Crystal, Symmetry, System, Theory, Volume per atom [Å3/atom], expt.
Mo2TaSi3, Amm2, -, SevenNet-l3i5 (machine-learned potential), 14.7, -
ScGa3, Fm-3m, -, PBEsol, 17.9, ScGa3 (Pm-3m): volume 17.17 Å³/atom (diffraction)
TiSi3C4, Cm, -, PBEsol, 11.0, -
Ca2Cu2AsSb, P-6m2, -2.4% (10-10) biaxial strain, r2SCAN+SOC, 20.9, -
FrNbN2, Fd-3m, -, HSE06, 22.0, -
AgIn2AsS2, I-4m2, at 4 gigapascals, LDA, 23.2, -
HfTiCN, Pmn21, -, PET-MAD-S 1.6 (machine-learned potential), 11.6, -
ZrNbRe2, P4/mmm, -, LDA, 16.4, -